We ran PET-OMat-S (machine-learned potential) on Nb2CN in Imma, #74 (+1% [100] uniaxial strain) and found that its V/N is 11.4 Å³/atom. We ran DFT (PBE) on Ru2Cu3Al3 in P-6m2, #187 and found that its V/N is 14.7 Å³/atom. We ran MACE-MPA-0 (machine-learned potential) on Ba2LaSbO6 in R-3, #148 and found that its V/N is 16.6 Å³/atom. We ran PET-OMat-S (machine-learned potential) on TlSe-type In0.5Ga0.5Se in I4/mcm, #140 ((110) plane strained biaxially by -0.75%) and found that its V/N is 26.6 Å³/atom. We ran GFN1-xTB (tight binding) on ordered Al0.75Ga0.25P in P-43m, #215 (+1.5% [001] uniaxial strain) and found that its V/N is 21.8 Å³/atom. When MgCuSn in F-43m, #216 is calculated with DFT (PBEsol), the V/N is 19.4 Å³/atom. In the lab, it shows a volume of 20.09 Å³/atom (diffraction). We ran DFT (PBE) on V2AlO4 in I4_1/amd, #141 ((001) plane strained biaxially by -1%) and found that its V/N is 10.0 Å³/atom. As measured, unstrained V2AlO4 (Fd-3m) has a volume of 9.82 Å³/atom (diffraction). When Ge2Sn2STe3 in Pmmm, #47 is calculated with DFT (PBE), the V/N is 28.6 Å³/atom. We ran DFT (PBE) on Pb2HfGeN4 in Cm, #8 (+2% [100] uniaxial strain) and found that its V/N is 17.0 Å³/atom. We ran CHGNet 0.3.0+D3(BJ) (machine-learned potential) on tetragonal perovskite BaTiO3 ((100) plane strained biaxially by -0.75%) and found that its V/N is 13.0 Å³/atom. In experiments on unstrained BaTiO3 (P4mm), the volume is 12.81 Å³/atom (298 K, diffraction). We ran DFT (PBEsol) on YVCoAu in Amm2, #38 (at 2.5 gigapascals) and found that its V/N is 17.8 Å³/atom. When SiC in P3m1, #156 ((10-10) plane strained biaxially by -3%) is calculated with EDIP (force field), the V/N is 9.9 Å³/atom. Experimentally, unstrained SiC (24-layer polytype, R3m) has a volume of 10.37 Å³/atom (diffraction).